When trigonal tin silicide (Sn5Si7) (P3m1) (biaxially strained by +1.6% in the (10-10) plane, cell otherwise fixed) is calculated with PBE, the elastic strain energy is 4.685 meV per atom and the average in-plane normal stress (+ tensile, − compressive) is 1.896 GPa.

When tetragonal sodium magnesium arsenide (NaMgAs) (P4/nmm) is calculated with PBEsol (remark: without LO-TO splitting), the highest phonon wavenumber at q = 0 (without LO–TO splitting) is 310 cm^-1.

We ran PBE on zinc-blende AlP (-1.2% isotropic strain within the (110) plane) and found that its lowest ω_opt(Γ) (< 0 if imaginary) is 433.8 cm^-1.

We ran MACE-MPA-0 (machine-learned potential) on O3-type CrNaS2 (-3% isotropic strain within the (0001) plane) and found that its elastic strain energy is 17.23 meV per atom and its average in-plane normal stress (+ tensile, − compressive) is -5.104 GPa.

We ran PBE+U on tetragonal rubidium potassium manganese fluoride (Rb2KMnF5) (P4/mbm) and found that its formation enthalpy is -2.83 eV per atom.

When LiIn3 (Pm-3m) (on the lattice of YIn3) is calculated with PW91, the calculated energy band gap is 0.00 eV.

When willemite-II Si3N4 (I-43d) (+1.6% uniaxial strain along [001]) is calculated with PBE, the V/N is 9.8 A^3/atom. As measured, unstrained Si3N4 (P63/m) has a volume of 10.39 Å³/atom (200 K, diffraction).

We ran LDA on rhombohedral ordered Ge0.9Si0.1 (R3m) (-1.2% isotropic strain within the (0001) plane) and found that its elastic strain energy is 3.754 meV per atom and its average in-plane normal stress (+ tensile, − compressive) is -2.375 GPa.

When monoclinic titanium iridium silicide (Ti3IrSi4) (Pm) (+1.6% isotropic strain within the (001) plane) is calculated with PBEsol, the V/N is 14.3 A^3/atom.

When orthorhombic niobium germanide (NbGe2) (Pnma) is calculated with PBE, the density ρ is 7.639 g cm⁻³, the avg. NN distance r_NN is 2.658 Å, the lattice parameter a is 6.523 Å, the unit cell dimension b is 3.518 Å, the c-axis lattice parameter is 9.025 Å and the mean bond length between the Nb site and its 9 nearest neighbours is 2.768 Å. Measurements on NbGe2 (CrSi2 type, P6222) find a density of 8.295 g/cm³ (X-ray density).

When orthorhombic AuTe2I (Pmma) (-2.4% isotropic strain within the (001) plane) is calculated with r²SCAN, the elastic strain energy is 7.287 meV per atom and the average in-plane normal stress (+ tensile, − compressive) is -1.527 GPa.

We ran PBE+D3(BJ) on orthorhombic Al3YB4N8 (Pmm2) and found that its density ρ is 3.200 g cm⁻³, its avg. NN distance r_NN is 1.600 Å, its lattice parameter a is 2.783 Å, its unit cell dimension b is 5.229 Å, its c-axis lattice parameter is 11.59 Å and its mean bond length between the Y site and its 3 nearest neighbours is 2.110 Å.